PBEsol predicts that YAlN2 in P4/mmm has a lowest zone-center optical phonon frequency (negative if imaginary) of -308.9 cm⁻¹.
MACE-MPA-0 (machine-learned potential) gives a sheet of ScInTe3 a lowest zone-center optical phonon frequency (negative if imaginary) of 21.18 cm⁻¹.
PBE gives delafossite CuAlO2 in R-3m (+1.2% biaxial strain in the (0001) plane) a lowest zone-center optical phonon frequency (negative if imaginary) of 150.9 cm⁻¹, a one-third of the trace of the high-frequency dielectric tensor of 5.438, a n_∞ (orientational average) of 2.332 and an optical anisotropy Δn (n_e − n_o) of -0.299. Experiment gives unstrained CuAlO2 (R-3m) an electronic permittivity of 5.1 (single crystal, in the basal plane, fit to refractive-index dispersion from interference fringes).
rev-vdW-DF2 gives ordered Sn0.5Ge0.5O in P4/nmm (-1.5% (001) biaxial strain) a lowest zone-center optical phonon frequency (negative if imaginary) of 44.69 cm⁻¹.
r2SCAN gives Al2NP in R3m a lowest zone-center optical phonon frequency (negative if imaginary) of 160.0 cm⁻¹.
LDA gives ordered W0.5Mo0.5STe in P-6m2 (under 4 GPa) a lowest zone-center optical phonon frequency (negative if imaginary) of 42.23 cm⁻¹.
PET-OMAD-S (machine-learned potential) gives ordered In0.25Al0.75Sb in R3m a lowest zone-center optical phonon frequency (negative if imaginary) of 32.13 cm⁻¹.
LDA gives ordered Ta0.5Nb0.5P in Imm2 a lowest zone-center optical phonon frequency (negative if imaginary) of 163.8 cm⁻¹.
PBEsol gives gamma-MoC a lowest zone-center optical phonon frequency (negative if imaginary) of 546.3 cm⁻¹.
EAM (force field) predicts that gamma-TiAl (under 3 GPa) has a lowest zone-center optical phonon frequency (negative if imaginary) of 287.6 cm⁻¹.
PBE predicts that PbGeSe4 in Cmmm has a lowest zone-center optical phonon frequency (negative if imaginary) of -85.99 cm⁻¹.
GFN1-xTB (tight binding) gives β1-Ni3Si (-1% (001) biaxial strain) a lowest zone-center optical phonon frequency (negative if imaginary) of -37.91 cm⁻¹.
PBEsol gives delafossite ScCuO2 in R-3m (+1.5% shear strain between [11-20] and [1-100]) a lowest zone-center optical phonon frequency (negative if imaginary) of 131.4 cm⁻¹, a one-third of the trace of the high-frequency dielectric tensor of 6.067 and a n_∞ (orientational average) of 2.463.
PBEsol gives RbWO3 in Pm-3m a lowest zone-center optical phonon frequency (negative if imaginary) of 163.5 cm⁻¹.
LDA gives a sheet of H2FeO2 (biaxial strain ε_∥ = -0.5%) a lowest zone-center optical phonon frequency (negative if imaginary) of 253.3 cm⁻¹.
PBEsol gives NbWCN in Pmm2 ((010) in-plane biaxial strain of -4.5%, no out-of-plane cell relaxation) a lowest zone-center optical phonon frequency (negative if imaginary) of 222.9 cm⁻¹.